Simulation summary

Formula, Symmetry, System, lab value, Method, Result
NaTa3O8, Ibam, -, -, r2SCAN, density ρ 8.70 g/cm3; signed distance to the hull of all other phases (positive above) 8 meV/atom; cohesion energy 6.99 eV/atom
CaCu2Si2, I4/mmm, -, bulk modulus 93 GPa, PBEsol, bulk modulus B0 103 GPa
Ba2GeS4, Pnma, -, volume 26.92 Å³/atom (diffraction), r2SCAN, volume per atom 27.5 Å³/atom
SrCaPt, P21/c, -, -, r2SCAN, photon-energy span of the hyperbolic band 0.00 eV; C* 19; CIE L* 75; a* value 0.00; CIELAB b* 19; lowest plasma energy ħω_p over all polarisations 2.21 eV
OsSbTe, P21/c, "temperature: 300, bands: hse06, carriers: electrons, doping: 19", -, perturbation theory (r²SCAN), high-frequency dielectric constant ε∞ used in the AMSET calculation 17.3
CaRhGe, P4/nmm, spin-orbit: if heavy, -, r²SCAN with the coupling to phonons, "γ (r2SCAN, with SOC correction if any) 4.38 mJ/(mol K²)"
Bi2Sn3Te6, R-3m, -, -, r²SCAN+U, modulus of elasticity in shear 18 GPa; Young's modulus E 44 GPa
K2AuBi, Cmcm, -, -, rev-vdW-DF2, volume per atom 34.8 Å³/atom
ZnBeTe2, P-4m2, -, -, r2SCAN, calculated Kane energy EP of the lowest direct interband transition 0.09 eV
SrMg2N2, P-3m1, -, -, r2SCAN, "lattice contribution to the thermal conductivity at room temperature, maximized over direction (Boltzmann equation, r2SCAN functional) 12.08 W/(m K)"
SrSi6N8, Imm2, -, -, r2SCAN, "lattice contribution to the thermal conductivity along a at room temperature (Boltzmann transport, r2SCAN functional) 13.37 W/(m K); r2SCAN lattice thermal conductivity κL in the b direction at room temperature from the phonon Boltzmann equation 11.54 W/(m K); lattice thermal conductivity κL in the c direction at room temperature from the phonon BTE with the r2SCAN functional 17.22 W/(m K); thermal-conductivity-weighted median phonon mean free path at room temperature from r2SCAN BTE calculations 21.7 nm; isotopically pure average lattice thermal conductivity at room temperature (r2SCAN, BTE) 14.31 W/(m K); relative weight of four-phonon processes in the scattering of heat-conducting phonons at room temperature (r2SCAN Boltzmann transport) 11.3 %"
BaHf(BO3)2, R-3, -, -, r2SCAN, bulk modulus B0 100 GPa
BaCr2O6, Cmcm, -, -, r²SCANh, formation energy per atom -2.29 eV/atom
NdRe2Fe10, Immm, -, -, r2SCAN, density ρ 10.02 g/cm3; signed distance to the hull of all other phases (positive above) 65 meV/atom; density of states at the Fermi level 0.76 per eV per atom
chalcopyrite AgAlSe2, I-42d, -, -, r²SCAN's bands fitted to HSE06's (with spin-orbit coupling), "electronic band gap used (HSE06 hybrid functional, spin-orbit effects included) 2.27 eV"
Mg3SeS2, Cc, -, -, r²SCAN+rVV10, volume per atom 23.6 Å³/atom
PaZnGa, P63/mmc, (20-23) surface, -, r2SCAN, surface energy γ 1.44 J m⁻²
ScNb2B6, P6/mmm, -, -, "phonons alone in r²SCAN, at 300 K", "electron MFP at room temperature (r²SCAN, incl. SOC correction if any) 14.6 nm; intrinsic (phonon-limited) resistivity ρe-ph at room temperature (r²SCAN plus SOC correction, if any) 7.91 μΩ-cm"
ZnGaPS, R3m, -, -, HSE06, calculated electronic band gap 2.76 eV
GdV2O4, I41/amd, -, -, HSE06, formation energy per atom -2.95 eV/atom
schreibersite (triiron phosphide), -, -, -, r2SCAN, calculated electronic band gap 0.00 eV
La3AgSnSe7, P63, -, -, r²SCAN+rVV10, volume per atom 26.5 Å³/atom
sodium tellurate(IV), P21/c, -, -, r2SCAN, net spin moment 0.00 μB/atom
La3Sn4, Cmcm, -, -, r²SCAN+rVV10, net spin moment 0.00 μB/atom